Simulation summary

DD-r2SCANH run on wolframite-type scandium niobate, Mo atom occupying a Sc lattice site, 1-in-4 replacement finished: computed maximum bandgap in the neighbourhood of the Fermi energy = 3.038 eV, computed gap between the highest occupied and lowest unoccupied levels = 3.038 eV, cell spin magnetic moment = 3 μ_B, largest atomic spin magnetic moment = 1.938 μ_B [measured: undoped ScNbO4 (monoclinic wolframite-type, P2/c): band gap = 4.8 eV (powder, UV-vis diffuse reflectance)]
sX-LDA run on Ba3Hf2ZrO9 (space group P-3m1, No. 164), neutral Ba vacancy (site 2 of 2), 45-atom supercell (remark: doubtful: the cells may be in different spin or electronic states, so their differences needn't come from the stated change) finished: computed maximum bandgap in the neighbourhood of the Fermi energy = 4.254 eV, largest atomic spin magnetic moment = 0.333 μ_B